Computed values

Calculations on NaCl-type lanthanum nitride with B3LYP yield a computed VBM–CBM gap of 1.31 eV.
With LDA, we obtain for a (101)-oriented Zr2Fe surface (I4/mcm) (thickness t = 8.3 Å) (remark: doubtful: it includes the strain energy of another functional's geometry) a γ_surf of 2.13 J/m2.
Calculations on a Se dopant on a P site (Se_P) (site 1 of 4) in In6P4AsSb (Cm) (12.5% Se substitution) with PBE yield a computed highest occupied to lowest unoccupied eigenvalue gap of 0.000 eV.
With PBE, we obtain for V4GaS8 (F-43m) a net magnetization of 0.38 Bohr magnetons per atom. Experiment gives V4GaS8 (F-43m) a saturation moment per atom of 0.062 μB.
Calculations on a sheet of MnBi2Se2Te2 (R-3m) (N = 2 layers) with PBE+D3(BJ) yield an E_vac − E_VBM of 5.02 eV.
With HSE06@PBE, we obtain for a sheet of Ge2SSe (Pmc2_1) (N = 2 layers) (remark: doubtful) a conduction band minimum below the vacuum level of 3.21 eV.
With PBE, we obtain for a N dopant on an O site (N_O) (site 1 of 3) in GeSi2O6 (C2) (16.7% N substitution) a cell length a of 8.850 angstrom, a lattice parameter b of 5.071 angstrom, a unit-cell parameter c of 5.604 angstrom, an average distance from the dopant site to its 2 nearest neighbors of 1.780 angstrom and an atomic volume change ΔΩ/Ω0 of 2.370 %.
With PBEsol, we obtain for a (10-10)-oriented hexagonal diamond tin surface (4.0 Å thick hydrogen-passivated film) a slab thickness between the outermost non-H nuclei of 1.232 angstrom and a minimum interatomic distance excluding H atoms of 2.792 angstrom.
Calculations on lithium thiogallate (I-42d) with optB88-vdW (remark: doubtful: it includes the strain energy of another functional's geometry) yield a formation energy of -1.20 eV atom⁻¹.
Calculations on the (001) surface of Ni2PdSb4 (C2/m) (15.9 Å film) with PBEsol yield a N(E) within ~0.2 eV of EF of 0.516 states/eV per atom.
Calculations on a neutral W-on-Mo antisite in WMoO6 (P4/nmm) (32-atom cell) with HSEsol yield a computed largest gap near EF of 1.171 eV and a computed highest occupied to lowest unoccupied eigenvalue gap of 1.171 eV.
With PET-MAD-S 1.6+D3(BJ) (machine-learned potential), we obtain for arsenic selenide (P2_1/c) an atomic volume of 26.2 Å3/atom. In experiments on it, the volume is 25.93 Å³/atom (diffraction).